Crystal; Space group; Method; Result; measured
YZrNi2P2; P6_3/mmc; r2SCAN meta-GGA; average interband ε₂ between 800 and 2500 nm 18; -
K3HgF7; Cm; r2SCAN meta-GGA; "DOS effective mass m_d* of the conduction band 18 mₑ; conduction-band effective DOS at 300 K 2e+21 per cm³; ΔE to next CB (same spin) 0.02 eV; energy distance to the bottom of the conduction band of opposite spin 4.17 eV; hole effective mass m_p* 14 mₑ; valence-band density-of-states effective mass 6.3 mₑ"; -
K2RhF8; C2/m; r2SCAN meta-GGA; "Rh–F nearest-neighbor distance 1.83 angstrom; nearest-neighbour F–F distance 1.98 angstrom; K–F nearest-neighbor distance 2.60 angstrom"; -
Sc6Ge2SeS3; C2/m; r2SCAN meta-GGA; DOS at the Fermi level 0.30 per eV per atom; -
LaCuGe; P-6m2; r2SCAN meta-GGA; "Cu–Ge nearest-neighbor distance 2.45 angstrom; La–Cu nearest-neighbor distance 3.24 angstrom"; -
Hg2SiF5; Cm; r2SCAN+rVV10; "optical dielectric constant (real part, 633 nm) -0.38; imaginary dielectric function ε_2(633 nm) 0.16"; -
Ti2MoFe; P4/mmm; r2SCAN meta-GGA; "wavelength of the dip in reflectivity 480 nm; minimum reflectance of the dip 53 %"; -
VPd2Pt8; C2/m; r2SCAN meta-GGA; bulk modulus of elasticity 241 GPa; -
CsLiAc2Se4; Cmcm; r2SCAN+rVV10; "distance to the convex hull 2 meV atom⁻¹; energy of cohesion 4.67 eV/atom; calculated density 5.67 g/cm^3; ΔH_f (incl. SOC) -2.058 eV/atom"; -
LaRh2Sn; P6_3/mmc; r2SCAN meta-GGA; "11 component of the elastic stiffness tensor in Voigt notation 156 GPa; 12 component of the elastic stiffness tensor in Voigt notation 83.1 GPa; 13 component of the elastic stiffness tensor in Voigt notation 58.5 GPa; 33 component of the elastic stiffness tensor in Voigt notation 120 GPa; 44 component of the elastic stiffness tensor in Voigt notation 26.2 GPa"; -
Ca4CdF10; R-3m; r2SCAN meta-GGA; heat of formation -3.89 eV/atom; -
Ba4Nd2Cu2O9; P-4n2; r2SCAN meta-GGA; volume per atom 16.3 Å^3/atom; volume 16.60 Å³/atom (diffraction)
Na3MnNp2Se6; C2/m; HSE06 hybrid DFT; computed minimum direct band gap 1.56 eV; -
RbBiCl14; P1; r2SCAN+rVV10; "distance to the convex hull 47 meV atom⁻¹; energy of cohesion 2.06 eV/atom; calculated density 2.85 g/cm^3; ΔH_f (incl. SOC) -0.675 eV/atom"; -
Li3Cr2PaSe6; C2/m; r2SCAN meta-GGA; "Cr 3d orbital occupancy per atom 4.7; mean energy of the filled chromium 3d states measured from the Fermi level -2.48 eV; Pa 6d orbital occupancy per atom 2.7; Pa 5f orbital occupancy per atom 1.8; mean energy of the filled protactinium 5f states measured from the Fermi level -1.72 eV; Se 4p orbital occupancy per atom 4.7"; -
CsNaThBr6; P-31c; r2SCAN+rVV10; heat of formation -1.94 eV/atom; -
CsLi2CeCl6; R-3; r2SCAN+U; "spin splitting between the valence band edges 2.25 eV; onset of opposite-spin states above the bottom of the conduction band 0.82 eV"; -
CaCuSn; P-6m2; r2SCAN meta-GGA; N(E_F) with SOC 0.26 per eV per atom; -
C6H6Br2Cl2CuN4; C2/c; r2SCAN+rVV10; heat of formation -0.15 eV/atom; -
ordered RbSe0.5S0.5; Cmcm; r2SCAN+rVV10; effective mass of electrons 0.67 mₑ; -
Fe2(SO4)3; R-3; r2SCAN+U; "bulk-to-shear modulus ratio 1.45; speed of sound (longitudinal) 5.73 km/s; transverse sound velocity 3.44 km/s; average elastic wave velocity v_m 3.80 km/s; Debye temperature 482 K; lower limit of lattice thermal conductivity 1.3 W/(m·K)"; -
MnFeCo2; P4/mmm; r2SCAN meta-GGA; "11 component of the elastic stiffness tensor in Voigt notation 305 GPa; 12 component of the elastic stiffness tensor in Voigt notation 137 GPa; 13 component of the elastic stiffness tensor in Voigt notation 133 GPa; 33 component of the elastic stiffness tensor in Voigt notation 298 GPa; 44 component of the elastic stiffness tensor in Voigt notation 150 GPa; 66 component of the elastic stiffness tensor in Voigt notation 149 GPa"; -
Cu2InSeS2; Cc; r2SCAN meta-GGA; "average Bader volume per Cu atom 13.9 Å3; average Bader volume per In atom 19.3 Å3; average Bader volume per Se atom 28.9 Å3; average Bader volume per S atom 24.4 Å3"; -
CsCmSe2; R-3m; r2SCAN+rVV10 shifted to the HSE06 gap; "static index of refraction (electronic only) 2.34; electronic contribution to the dielectric constant 5.46; real refractive index (589 nm) 2.51; birefringence Δn at long wavelengths 0.116; Δn(589 nm) 0.186; E_onset (direct absorption, α = 1/μm) 2.75 eV"; -
Mg3(SO4)2(OH)2; P4_32_12; r2SCAN meta-GGA; "H-site V_zz 4.22 ×10²¹ V/m²; H quadrupolar asymmetry parameter η_Q 0.04; abs(C_Q) for H 0.291 MHz; highest nuclear quadrupole resonance frequency of hydrogen 0.222 MHz; S-site V_zz 1.49 ×10²¹ V/m²; S quadrupolar asymmetry parameter η_Q 0.86"; -
CuIn3Se5; P1; r2SCAN+rVV10; "pressure coefficient of the band gap dE_g/dP 24.2 meV/GPa; computed bandgap volume deformation potential α_V -0.92 eV; computed direct-gap volume deformation potential a_V -0.92 eV; bulk modulus of elasticity 38.0 GPa"; -
Ba2Ag2Te3; C2/m; r2SCAN+rVV10; "11 component of the elastic stiffness tensor in Voigt notation 62.8 GPa; 12 component of the elastic stiffness tensor in Voigt notation 18.1 GPa; 13 component of the elastic stiffness tensor in Voigt notation 26.9 GPa; 22 component of the elastic stiffness tensor in Voigt notation 70.3 GPa; 23 component of the elastic stiffness tensor in Voigt notation 30.9 GPa; 33 component of the elastic stiffness tensor in Voigt notation 57.2 GPa"; -
Au3AsS3; R3c; HSE06 hybrid DFT; "computed minimum direct band gap 2.58 eV; computed band-gap energy (incl. SOC) 2.27 eV; computed minimum direct band gap with spin-orbit coupling 2.51 eV"; -
C4H6CdO2S4; C2/c; r2SCAN+rVV10; "shear modulus 9.8 GPa; modulus of elasticity in tension 24.8 GPa; Poisson ratio (ν) 0.26; calculated density 2.47 g/cm^3; bulk modulus of elasticity 16.9 GPa; universal anisotropic index 0.81"; -
La5Sc4Ag4; I4/m; r2SCAN meta-GGA; net magnetization 0.23 μB per atom; -
AgVF6; C2/m; r2SCAN meta-GGA; effective mass of electrons 9.30 mₑ; -
SrMgIn3; I-4m2; r2SCAN meta-GGA; "σ_abs/V for a small spherical nanoparticle in water at λ = 400–700 nm 12 μm²/μm³; σ_abs/V for a small spherical nanoparticle in water at λ = 700–1350 nm 5.1 μm²/μm³"; -